When Ba2NiTeO6 in #166 is calculated with hybrid DFT (HSE06), the maximum phonon frequency ω_max at Γ (HSE06, no NAC) is 764 cm⁻¹. When it is measured, the highest zone-centre phonon is 750.7 cm⁻¹ (powder, Raman at ambient conditions).